Relaxed structures from a DFT study of interstitial Si in Ga2O3 (C2/m)

They can include metastable forms and reference structures, such as a clean host or a free molecule. Learned potentials proposed many of the starting structures, and made any amorphous part.

A periodic cell (Ga32O48Si, charge +2), relaxed in r2SCAN with forces of up to 0.31 eV/Å left:
81
Lattice="7.5168 1.5199 -5.6385 -6.1282 7.5993 -0.0024 4.7396 7.5993 5.6432" pbc="T T T"
O 3.412 6.072 -5.276
Ga 5.361 3.071 -4.677
Ga 5.31 6.06 -4.558
O 7.262 3.07 -4.31
O 1.11 7.583 -4.289
Ga 8.167 4.642 -3.961
Ga 2.05 6.035 -3.997
Ga 2.044 9.117 -3.923
O 5.022 1.516 -3.613
O 5.006 4.509 -3.402
O 4.944 7.577 -3.42
O 2.557 6.056 -2.226
O 8.616 7.653 -2.243
O 2.615 9.12 -2.183
O 2.541 12.173 -2.212
O 2.743 2.863 -2.127
Ga -1.985 9.094 -2.092
Ga 5.473 7.517 -1.679
Ga 5.458 10.652 -1.72
Ga 5.462 4.413 -1.619
Ga -0.662 6.204 -1.629
O 0.333 4.614 -1.426
O 6.403 12.181 -1.369
O 6.413 5.983 -1.34
O 6.366 9.096 -1.319
O 0.233 7.811 -1.242
O 0.239 10.416 -1.235
Ga 8.32 6.1 -1.089
Ga 2.187 7.575 -1.135
Ga 2.195 10.668 -1.11
Ga 2.218 4.596 -1.004
Ga 8.279 9.098 -0.985
Ga 1.837 1.523 -0.814
O 4.108 7.599 -0.363
O 10.213 9.097 -0.396
O 4.104 10.621 -0.364
O 4.098 13.669 -0.37
O 4.08 4.548 -0.333
O -2.04 6.095 -0.344
O -1.767 9.124 -0.25
Si -0.027 9.126 0.037
O 2.027 6.139 0.332
O 8.17 7.547 0.322
O 1.703 9.12 0.296
O 2.022 12.112 0.35
O 2.011 3.054 0.357
O -4.113 7.621 0.364
O 8.171 10.665 0.373
Ga 4.371 9.118 0.775
Ga 3.911 6.063 0.996
Ga 3.872 12.198 1.032
Ga 3.97 15.166 0.962
Ga -2.247 7.571 1.129
Ga -2.248 10.68 1.148
O -0.305 7.81 1.244
O -0.312 10.453 1.245
O -0.299 4.655 1.347
O 5.802 6.039 1.44
O 6.02 9.065 1.509
O 5.776 12.084 1.451
Ga 0.645 6.231 1.615
Ga 0.636 12.03 1.63
Ga 6.934 7.464 1.696
Ga 6.918 10.665 1.717
O 3.448 7.759 2.142
Ga 2.087 9.131 2.111
O 3.54 4.613 2.227
O -2.67 9.128 2.199
O 3.441 10.507 2.166
O 3.583 13.711 2.227
O 1.159 12.121 3.405
O 1.354 15.341 3.494
O 1.083 9.123 3.559
Ga 3.995 7.577 3.946
Ga 3.975 10.77 3.966
Ga -2.058 12.205 3.988
O 4.894 9.175 4.157
O -1.023 13.74 4.197
Ga 0.866 13.627 4.613
Ga 0.771 10.663 4.652
O 2.702 10.684 5.307

A periodic cell (Ga32O48Si, charge +4), relaxed in r2SCAN with forces of up to 0.33 eV/Å left:
81
Lattice="7.5168 1.5199 -5.6385 -6.1282 7.5993 -0.0024 4.7396 7.5993 5.6432" pbc="T T T"
O 3.42 6.078 -5.268
Ga 5.363 3.071 -4.699
Ga 5.311 6.061 -4.558
O 7.256 3.058 -4.346
O 1.107 7.568 -4.303
Ga 8.157 4.621 -3.98
Ga 2.047 6.027 -3.997
Ga 2.03 9.111 -3.946
O 5.026 1.505 -3.645
O 5.014 4.503 -3.412
O 4.963 7.585 -3.409
O 2.539 6.055 -2.221
O 8.585 7.65 -2.246
O 2.577 9.11 -2.194
O 2.505 12.157 -2.22
O 2.791 2.869 -2.133
Ga -1.812 9.092 -2.066
Ga 5.47 7.53 -1.66
Ga 5.474 10.654 -1.699
Ga 5.447 4.431 -1.622
Ga -0.669 6.179 -1.625
O 0.331 4.595 -1.431
O 6.399 12.193 -1.351
O 6.399 5.99 -1.327
O 0.175 7.829 -1.251
O 6.353 9.101 -1.255
O 0.177 10.39 -1.247
Ga 8.309 6.091 -1.092
Ga 2.19 7.574 -1.128
Ga 2.197 10.655 -1.114
Ga 2.223 4.583 -1.003
Ga 8.275 9.094 -0.988
Ga 1.921 1.526 -0.861
O 10.208 9.104 -0.435
O 4.094 10.609 -0.352
O 4.087 13.656 -0.384
O 4.076 4.559 -0.325
O -2.039 6.096 -0.337
O 4.093 7.619 -0.348
O -1.807 9.125 -0.229
Si -0.039 9.13 0.063
O 2.015 6.147 0.335
O 8.184 7.544 0.334
O 1.712 9.123 0.29
O 2.018 12.099 0.348
O 2.019 3.047 0.351
O -4.109 7.629 0.354
O 8.181 10.659 0.37
Ga 4.354 9.125 0.818
Ga 3.971 15.142 0.949
Ga 3.904 6.09 1.004
Ga 3.88 12.173 1.025
Ga -2.261 7.576 1.14
Ga -2.258 10.692 1.154
O -0.298 4.638 1.328
O -0.3 7.822 1.255
O -0.303 10.458 1.253
O 5.808 6.073 1.445
O 6.009 9.07 1.533
O 5.794 12.061 1.455
Ga 0.622 6.219 1.611
Ga 0.626 12.054 1.62
Ga 6.95 7.488 1.703
Ga 6.942 10.647 1.722
O 3.44 7.787 2.146
Ga 2.038 9.134 2.112
O 3.548 4.631 2.229
O -2.655 9.138 2.219
O 3.431 10.479 2.171
O 3.596 13.686 2.228
O 1.146 12.141 3.397
O 1.044 9.128 3.541
O 1.406 15.35 3.489
Ga 4.021 7.603 3.947
Ga 3.997 10.74 3.971
Ga -2.056 12.212 3.989
O 4.947 9.172 4.165
O -1.028 13.752 4.196
Ga 0.769 10.681 4.646
Ga 0.869 13.649 4.617
O 2.691 10.674 5.27
